EV93 predicts that BaMnSO (P21/m) has a computed band gap of 1.4 eV. HISS predicts that Ga2BAs3 (Imm2) has a computed band gap of 1.5 eV. PET-OMat-S (machine-learned potential) predicts that Fe5Al4Si (P4/mmm) (+1.5% biaxial strain in the (110) plane) (remark: without LO-TO splitting) has a highest zone-center phonon of 346 cm⁻¹. HSE06 gives ordered Sn0.125Ge0.625Si0.25 (Cmm2) a formation energy of 0.1 eV per atom. PET-OMat-S (machine-learned potential) gives C (Fd-3m) (+1.2% uniaxial strain along [111]) a mean lattice thermal conductivity at 300 K of 2116 W/(m K), a lattice thermal conductivity across the c axis at 300 K of 2136 W/(m K), a lattice thermal conductivity along the c axis at 300 K of 2076 W/(m K) and a mean lattice thermal conductivity at 300 K with a single isotope of each element of 2993 W/(m K). When unstrained C (Fd-3m) is measured, the thermal conductivity is 2200 W/(m K) (300 K). When unstrained C (diamond, Fd-3m) is measured, the thermal conductivity is 2000 W/(m K) (293 K). BEEF-vdW gives BaNa2HfSe3S (Cm) a computed smallest direct gap of 2.430 eV. PBEsol gives Sr2HfTe4 (Pbam) (remark: doubtful: the gap is so narrow that the bands may be inverted) a hole mass (harmonic mean over directions) of 0.310 m_e. MS0 gives Sn2TeS6 (P-31m) (remark: doubtful: it includes the strain energy of another functional's geometry) a formation energy of -0.2 eV per atom. TM predicts that AuZn5 (P-62m) (at 10 GPa) (remark: doubtful: the cell isn't fully relaxed) has a computed band gap of 0.0 eV. PBEsol predicts that pyrite-type RuTe2 (at 1 GPa) has a Poisson's ratio (Hill average) of 0.243, a longitudinal speed of sound in a polycrystal of 5.252 km/s, a transverse speed of sound in a polycrystal of 3.060 km/s and an elastic Debye temperature of 362.4 K. TM predicts that TaMoSi4C6 (P3m1) has a density of states within about 0.4 eV of the Fermi level of 0.323 states/eV per atom. AM05 gives TiNiSi (P63mc) (remark: doubtful: it includes the strain energy of another functional's geometry) a formation energy of -0.9 eV per atom.